{"compound": "Hf10C6As5", "space_group": "P63/mmc", "method": "r²SCAN", "G [GPa]": 123, "modulus of elasticity in tension [GPa]": 301}
{"compound": "SnAl3In4Zn2MgSbN12", "space_group": "P1", "method": "r²SCAN", "ρ [g cm⁻³]": 5.80, "formation energy ΔE_cp relative to the most competing phases [meV per atom]": 44, "energy of cohesion [eV/atom]": 4.18}
{"compound": "NbIr", "space_group": "P4/mmm", "system": "(101) surface, sites: 2", "method": "the study of adsorption in the RPA (on RPBE's orbitals and structures)", "RPA energy of CO bound to a single surface atom minus that at its lowest-energy other site [eV]": -0.05}
{"compound": "LiSrAl2N3", "space_group": "P63/mmc", "method": "HSE06", "calculated electronic band gap [eV]": 1.21}
{"compound": "IrCu3", "space_group": "P63/mcm", "method": "r²SCAN", "ρ [g cm⁻³]": 12.86, "formation energy ΔE_cp relative to the most competing phases [meV per atom]": 107, "energy of cohesion [eV/atom]": 4.59, "DOS at the Fermi level [per eV per atom]": 0.62}
{"compound": "MoZn2O4", "space_group": "P4122", "method": "r²SCAN", "calculated electronic band gap [eV]": 0.32}
{"compound": "Ag5Hg2In5S12O48", "space_group": "P2/m", "method": "HSE06", "enthalpy of formation [eV/atom]": -1.29}
{"compound": "IrLaO", "space_group": "Cmcm", "method": "r²SCAN", "enthalpy of formation [eV/atom]": -1.93}
{"compound": "TaKAs2", "space_group": "R-3m", "method": "r²SCAN", "G [GPa]": 32, "modulus of elasticity in tension [GPa]": 80}
{"compound": "Zn5CuNi14N4", "space_group": "P4/m", "method": "r²SCAN", "bulk modulus B_0 [GPa]": 205}
{"compound": "K6AgPt2(HSO3)(SO3)3Cl4", "space_group": "P1", "method": "r²SCAN", "enthalpy of formation [eV/atom]": -1.56}
{"compound": "Be2ZnO3", "space_group": "Cmc21", "method": "r2SCAN+rVV10", "bulk modulus B_0 [GPa]": 200}
{"compound": "Au3Cu", "space_group": "I4/mmm", "method": "r²SCAN", "ρ [g cm⁻³]": 16.82, "energy of cohesion [eV/atom]": 3.56, "DOS at the Fermi level [per eV per atom]": 0.26}
{"compound": "AlNiLu2 (311) surface", "space_group": "Fm-3m", "method": "r²SCAN", "surface formation energy [J m⁻²]": 1.34}
{"compound": "InKS2 (110) surface", "space_group": "I4/mcm", "system": "against: water", "method": "band alignment (HSE06, as a correction to r2SCAN+rVV10)", "remark": "about 2.7 eV less on a face of like energy", "energy difference E_C − E(H⁺/H₂) at pH 7 (HSE06, vacuum scale) [eV]": 3.20}
{"compound": "Ru3LaB2 (11-21) surface", "space_group": "P6/mmm", "method": "r²SCAN", "surface formation energy [J m⁻²]": 1.91}
{"compound": "Sc4AsTe3", "space_group": "Cmmm", "method": "r2SCAN+rVV10", "bulk modulus B_0 [GPa]": 73}
{"compound": "LiHCO3", "space_group": "P21/c", "method": "r2SCAN+rVV10", "bulk modulus B_0 [GPa]": 53}
{"compound": "Ti3C2As", "space_group": "R-3m", "method": "r²SCAN", "ρ [g cm⁻³]": 5.51, "formation energy ΔE_cp relative to the most competing phases [meV per atom]": 9, "energy of cohesion [eV/atom]": 6.36, "DOS at the Fermi level [per eV per atom]": 0.47}
{"compound": "MoO3", "space_group": "P63/m", "method": "r2SCANh", "enthalpy of formation [eV/atom]": -1.99, "measured": "MoO3 (Pnma): formation enthalpy = -745.3 kJ/mol (298 K, Kubaschewski thermochemical tables)"}
{"compound": "Mo2Ga2C", "space_group": "P63/mmc", "system": "(10-10) surface", "method": "r²SCAN", "surface formation energy [J m⁻²]": 1.59}
{"compound": "wadeite-type TiRb2Si3O9", "method": "r²SCAN", "magnetic moment [μB/atom]": 0.00}
{"compound": "Ti14Na3N18", "space_group": "C2/m", "method": "r²SCAN", "enthalpy of formation [eV/atom]": -1.61}
{"compound": "ThY15O24", "space_group": "R-3", "method": "r²SCAN", "volume per atom [Å³ per atom]": 15.1}